{"compound": "PbSi₇C₂Ge₆", "space_group": "Imm2", "system": "+1.6% strain applied along the [001] axis", "method": "DFT-r2SCAN", "calculated band gap [eV]": 0.00}
{"compound": "ScSi", "space_group": "Pnma", "method": "DFT-r2SCAN", "energy of formation [eV per atom]": -0.88}
{"compound": "Co₆ZnGaSn₄ intermetallic", "space_group": "P6/mmm", "system": "same cell size and shape as Co₆ZnGaGe₄", "method": "DFT-PBEsol", "lowest optical phonon at the zone centre (negative if imaginary) [cm⁻¹]": -30.48}
{"compound": "LiNbOsPb intermetallic", "space_group": "F4̄3m", "method": "DFT-PBEsol", "hole mass (harmonic mean over directions) [m_e]": 0.481, "shear modulus (Hill average) [GPa]": 58.32, "Young's modulus (Hill average) [GPa]": 156.7, "elastic constant C11 [GPa]": 221.7, "elastic constant C12 [GPa]": 139.9}
{"compound": "RbClF", "space_group": "I4/mmm", "method": "DFT-r2SCAN", "static permittivity": 7.7}
{"compound": "SrAg2Si2", "space_group": "I4/mmm", "method": "DFT-r2SCAN", "resistivity at 300 K [μΩ cm]": 10.2}
{"compound": "LiYPtSi (lithium yttrium platinum silicide)", "space_group": "F4̄3m", "method": "AM05", "remark": "without LO-TO splitting", "top optical phonon [cm⁻¹]": 379}
{"compound": "NiC2N2S2", "space_group": "C2/m", "experiment": "a = 10.476, b = 3.628, c = 6.165 Å (single crystal, single-crystal X-ray diffraction, on the paper's own axes)", "method": "r²SCAN+rVV10", "lattice constant a [Å]": 10.40, "lattice constant b [Å]": 3.609, "lattice constant c [Å]": 6.061, "density [g/cm³]": 2.651, "mean distance to the nearest neighbour [Å]": 1.413, "β of the conventional cell [°]": 105.6}